Calculated properties

| compound | space group | system | observed | method | remark | result |
|---|---|---|---|---|---|---|
| FeBiO4 | Cmmm | - | - | r2SCAN+rVV10 | - | N(E) within ~0.4 eV of EF 0.128 states/eV per atom; spin polarization ratio near the Fermi energy 66.38 %; maximum site-projected spin moment 4.043 μB |
| MgCdZnS₃ | P1 | - | - | DD-r2SCANH | - | calculated direct gap Eg,dir 4.011 eV |
| In₂Al₅P₇ | R3m | - | - | GGA-PBEsol | - | bulk elastic modulus 80 GPa |
| VMoC₂ | R3m | same cell size and shape as TiMoC₂ | - | GGA-PBEsol | - | ab-plane electron-phonon resistivity at room temperature 31.92 μΩ·cm; 300 K lattice-scattering resistivity along c 20.86 μΩ·cm; electron-phonon coupling constant λ 0.505; mean free path of electrons at room temperature 4.210 nm |
| HfRhPdAg | Pmmm | - | - | optPBE-vdW | - | ΔEf -0.60 eV per atom |
| LiRbTe | F-43m | - | - | PET-OMAD-S (machine-learned potential) | - | atomic volume 38.5 Å³ per atom |
| hawleyite (CdS) | - | - | volume 24.81 Å³/atom (diffraction) | r²SCAN | - | atomic volume 25.5 Å³ per atom |
| Ga₅NSb₄ | Cm | - | - | r²SCAN | - | ΔEf -0.10 eV per atom |
| Cu₂Ge | Fm-3m | - | - | PET-OMat-S (machine-learned potential) | - | softest optical mode frequency at q = 0 (negative if unstable) 140.4 cm^-1 |
| Mg₂Cd₃Se₅ | R-3m | applied [1-100]–[11-20] shear of +3.6% | - | DD-r2SCANH | - | calculated direct gap Eg,dir 1.784 eV |
| Pt₃SSe₂Te₃ | P3m1 | - | - | rVV10 | without LO-TO splitting | highest phonon wavenumber at q = 0 (without LO–TO splitting) 255 cm^-1 |
| WPtNi | P4/nmm | - | - | r²SCAN | - | ΔEf -0.08 eV per atom |
| RbMgH₂F | P4/mmm | +2.25% uniaxial strain parallel to [110] | - | r²SCAN | - | average transverse strain -0.251 % |
| BaAu₂GaGe | I-4m2 | (110)-plane biaxial strain: -0.75% | - | rev-vdW-DF2 | - | calculated band gap Eg 0.00 eV |
| SrAs₃ | C2/m | - | - | r2SCAN+rVV10+SOC | doubtful: it includes the strain energy of another functional's geometry | ΔEf -0.75 eV per atom |
| Ta₂NiPdAl₂ | C2/m | - | - | r2SCAN+rVV10 | - | N(E) within ~0.2 eV of EF 0.711 states/eV per atom |